Simulation summary

Task: estimate the SevenNet-0 (machine-learned potential) result for SrAl$_{2}$ZrO$_{6}$ (Imm2).
Answer: cell volume per atom 11 Å³ per atom

Q: What does rigid-ion Morse (force field) give for SnSiO4 (Cc) (+2.4% uniaxial strain along [010]) (remark: doubtful: it relaxed to a cell whose proportions differ from the given one's by over 8%)?
A: The cell volume per atom is 17 Å³ per atom.

Task: estimate the PBEsol result for MgLiF3 (Pm-3m).
Answer: cell volume per atom 12 Å³ per atom

Q: What does LDA give for AgCu$_{2}$In (F$\bar{4}$3m)?
A: The cell volume per atom is 15 Å³ per atom.

Q: What does PBEsol give for Ba$_{2}$ZrTiO$_{6}$ (Fm$\bar{3}$m) (starting from the Fm-3m structure)?
A: The cell volume per atom is 14 Å³ per atom.

Task: estimate the PET-OMat-S (machine-learned potential) result for SnSi$_{2}$O$_{6}$ (C2).
Answer: cell volume per atom 15 Å³ per atom

Task: estimate the PBE result for fcc platinum.
Answer: cell volume per atom 16 Å³ per atom
Measurements on Pt (Fm-3m) find a volume of 15.08 Å³/atom (diffraction).

Q: What does PBE give for GaAl$_{5}$N$_{6}$ (P31m) (under biaxial strain of +1% in the (11$\bar{2}$0) plane)?
A: The cell volume per atom is 11 Å³ per atom.

Q: What does PBE give for W3GeSi5 (Imm2) (-0.8% biaxial strain in the (001) plane)?
A: The cell volume per atom is 14 Å³ per atom.

Task: estimate the MACE-MPA-0 (machine-learned potential) result for La$_{3}$Ti$_{2}$FeO$_{9}$ (P4/mmm).
Answer: cell volume per atom 12 Å³ per atom

Q: What does PET-OMat-S (machine-learned potential) give for K$_{3}$FeF$_{6}$ (Fm$\bar{3}$m)?
A: The cell volume per atom is 18 Å³ per atom.

Q: What does Stillinger-Weber (force field) give for 8H-zinc sulfide (+2% [0001] uniaxial strain)?
A: The cell volume per atom is 20 Å³ per atom.
When unstrained ZnS (8-layer polytype, P63mc) is measured, the volume is 19.71 Å³/atom (diffraction).

Q: What does LDA give for KLaTi$_{2}$O$_{6}$ (Fm$\bar{3}$m)?
A: The cell volume per atom is 11 Å³ per atom.

Task: estimate the r2SCAN result for TaVN2 (Pmm2).
Answer: cell volume per atom 10 Å³ per atom

Task: estimate the rev-vdW-DF2 result for Sn$_{3}$C$_{2}$Ge (P6$_{3}$mc).
Answer: cell volume per atom 20 Å³ per atom

Task: estimate the MACE-MPA-0 (machine-learned potential) result for V$_{2}$Mn$_{3}$CoGa$_{2}$ (R3m).
Answer: cell volume per atom 12 Å³ per atom

Task: estimate the PBE result for Sc$_{3}$Nb$_{3}$Bi$_{2}$ (Amm2) (at a pressure of 2 GPa).
Answer: cell volume per atom 21 Å³ per atom

Task: estimate the CHGNet 0.3.0+D3(BJ) (machine-learned potential) result for WMoSe$_{4}$ (C2/m) (-3% [010] uniaxial strain).
Answer: cell volume per atom 20 Å³ per atom

Task: estimate the PBE result for NbIrGe (Pnma) (under biaxial strain of -0.75% in the (001) plane).
Answer: cell volume per atom 16 Å³ per atom
As measured, unstrained NbIrGe (Pnma) has a volume of 15.52 Å³/atom (diffraction).

Task: estimate the MACE-MPA-0 (machine-learned potential) result for TiMn$_{2}$ (P6$_{3}$/mmc).
Answer: cell volume per atom 13 Å³ per atom
When TiMn2 (P63/mmc) is measured, the volume is 13.27 Å³/atom (diffraction).

Task: estimate the PBE result for Sc$_{3}$TiN$_{4}$ (Pm$\bar{3}$m) (under biaxial strain of +0.75% in the (110) plane).
Answer: cell volume per atom 11 Å³ per atom

Q: What does PBE give for WVN$_{2}$ (P4/mmm)?
A: The cell volume per atom is 10 Å³ per atom.

Task: estimate the PBE+D3 result for CaMgAsI (Pmm2).
Answer: cell volume per atom 36 Å³ per atom

Task: estimate the PBE result for Ga$_{2}$Al$_{3}$P$_{3}$As$_{2}$ (R3m) (+2.25% [0001] uniaxial strain).
Answer: cell volume per atom 22 Å³ per atom